Simulation summary

orthorhombic intermetallic HfAl₅ (Cmmm, orthorhombic), -1% uniaxial strain parallel to [001] / HSE06 / average volume per atom: 17 Å3/atom
orthorhombic Cs₄Br₂IClF₄ (Amm2, orthorhombic) / r²SCAN / average volume per atom: 31 Å3/atom
Rb3Na2I5 (Immm) / HSE06 / average volume per atom: 43 Å3/atom
rhombohedral Al₅P₂As₂Sb (R3m, rhombohedral) / GFN1-xTB (tight binding) / average volume per atom: 22 Å3/atom
Mn3FeNi2 (P4/mmm), -3% biaxial strain in the (110) plane / MEAM (force field) / average volume per atom: 11 Å3/atom
hexagonal CdSe, (112̄0) in-plane biaxial strain of -0.5% / PET-OMat-S (machine-learned potential) / average volume per atom: 30 Å3/atom; vs measured: unstrained CdSe (P63mc): volume = 28.05 Å³/atom (diffraction)
orthorhombic CsAuMgTe₂ (cesium gold magnesium telluride) (Cmme, orthorhombic), (010) in-plane biaxial strain of -1.5% / SevenNet-0 (machine-learned potential) / average volume per atom: 38 Å3/atom
In5P4Sb (Imm2) / r2SCAN+D3(BJ)-ATM+SOC / average volume per atom: 27 Å3/atom
monoclinic PtTeI₂ (P2₁/m, monoclinic) / rVV10 / average volume per atom: 33 Å3/atom
orthorhombic intermetallic Au₂Ni₃AgIn₂ (C222, orthorhombic) / vdW-DF2 / average volume per atom: 18 Å3/atom
hexagonal intermetallic Sc₃RuRh₂Ga₃ (P6̄2m, hexagonal) / r²SCAN / average volume per atom: 16 Å3/atom
Ti2MoZn (Fm-3m) / LDA / average volume per atom: 15 Å3/atom